First-principles data

ordered In0.5Al0.5N (Pmn21); HSE06@PBE; theoretical largest gap near EF: 2.006 eV; theoretical HOMO-LUMO gap: 2.006 eV; vs lab value: In0.5Al0.5N (alloy, wurtzite, P63mc): optical gap 2.56 eV (film, sputtered on sapphire, degenerate n-type 10^20-10^21 cm-3, Burstein-Moss shifted)
Al5InP6 (P3m1), neutral phosphorus monovacancy (site 2 of 6), 48-atom cell; r2SCAN meta-GGA (remark: doubtful: the moment doesn't fit the electron count, so bands are partly filled on this k-mesh); theoretical largest gap near EF: 0.302 eV; theoretical HOMO-LUMO gap: 0.000 eV
HfO8TiZr2 (Cmm2), neutral titanium antisite on the zirconium site (site 1 of 2), 24-atom cell; HSE06 hybrid DFT; theoretical largest gap near EF: 4.020 eV; theoretical HOMO-LUMO gap: 4.020 eV
tetragonal BiOBr (P4/nmm), neutral Br vacancy, 24-atom cell; rSCAN (remark: doubtful: the moment doesn't fit the electron count, so bands are partly filled on this k-mesh); theoretical largest gap near EF: 2.152 eV; theoretical HOMO-LUMO gap: 0.000 eV; vs lab value: undoped BiOBr (tetragonal layered BiOBr, P4/nmm): band gap 2.79 eV (powder, UV-visible diffuse reflectance)
MoSSe, phosphorus atom occupying a sulfur lattice site in a sheet, under +1% of biaxial strain in its plane, 1 in 12; HSE06 hybrid DFT; theoretical largest gap near EF: 1.170 eV; net spin magnetization integrated over the cell: 1 μB; highest spin moment of any atom: 0.220 μB
ordered Hf0.5Zr0.5O2 (P-4m2), neutral zirconium antisite on the hafnium site, 24-atom cell; HSE06 hybrid DFT; theoretical largest gap near EF: 5.893 eV; theoretical HOMO-LUMO gap: 5.893 eV
AgHF2 (silver bifluoride) (R-3m), chlorine atom occupying a fluorine lattice site, 1 in 16; DFT (PBE); theoretical largest gap near EF: 1.692 eV; theoretical HOMO-LUMO gap: 1.692 eV
alpha-sodium aluminate, under +1.2% of biaxial strain in the (0001) plane (on the ordered crystal's own axes); DFT (PBE); theoretical largest gap near EF: 4.500 eV; theoretical HOMO-LUMO gap: 4.500 eV